{"formula": "CdMg3S4", "sg": "R3m, no. 160", "case": "Cu-on-Cd substitution (CuCd), doped at 1 in 4, biaxially strained by -1.5% in the (111) plane", "xc": "hybrid DFT (HSE06)", "calculated widest gap near the Fermi level [eV]": 2.561, "largest spin moment on one atom [μB]": 0.535}
{"formula": "ReNCl4", "sg": "I4", "xc": "hybrid DFT (HSE06)", "remark": "doubtful", "calculated widest gap near the Fermi level [eV]": 1.759}
{"formula": "lithium metagermanate (Li2GeO3)", "sg": "Cmc21, no. 36", "case": "Al-on-Ge substitution (AlGe), site fraction 1/6", "xc": "HSE06@PBE", "calculated widest gap near the Fermi level [eV]": 3.994, "calculated gap between filled and empty levels [eV]": 1.704, "net spin moment of the cell [μB]": 1, "largest spin moment on one atom [μB]": 0.242, "lab value": "undoped Li2GeO3 (Cmc21): optical gap = 6.0 eV"}
{"formula": "perovskite potassium trifluoronickelate", "sg": "Pm-3m, no. 221", "case": "neutral missing Ni atom (VNi), 40-site supercell", "xc": "HSEsol", "calculated widest gap near the Fermi level [eV]": 2.716, "calculated gap between filled and empty levels [eV]": 0.000, "net spin moment of the cell [μB]": 0.000, "largest spin moment on one atom [μB]": 1.745, "lab value": "undoped KNiF3 (cubic perovskite, Pm-3m): band gap = 6.2 eV (approximate value)"}
{"formula": "O6ScY3", "sg": "R3, no. 146", "xc": "mBJ", "calculated widest gap near the Fermi level [eV]": 5.909, "calculated gap between filled and empty levels [eV]": 5.909}
{"formula": "As4GeSiZn2", "sg": "I-4, no. 82", "case": "neutral missing Zn atom (VZn) (site 1 of 2), 40-site supercell", "xc": "DFT (r2SCAN)", "calculated widest gap near the Fermi level [eV]": 0.989, "calculated gap between filled and empty levels [eV]": 0.000}
{"formula": "BaO9Si3Ti", "sg": "P-6c2, no. 188", "case": "neutral interstitial Ba (Ba_{i}), 28-site supercell", "xc": "WC", "remark": "doubtful", "calculated widest gap near the Fermi level [eV]": 4.190}
{"formula": "Pb4SSe3", "sg": "Pmm2", "case": "I substituting for Se (site 2 of 2), 8.33% I", "xc": "DFT (LDA)", "calculated widest gap near the Fermi level [eV]": 0.238, "calculated gap between filled and empty levels [eV]": 0.000}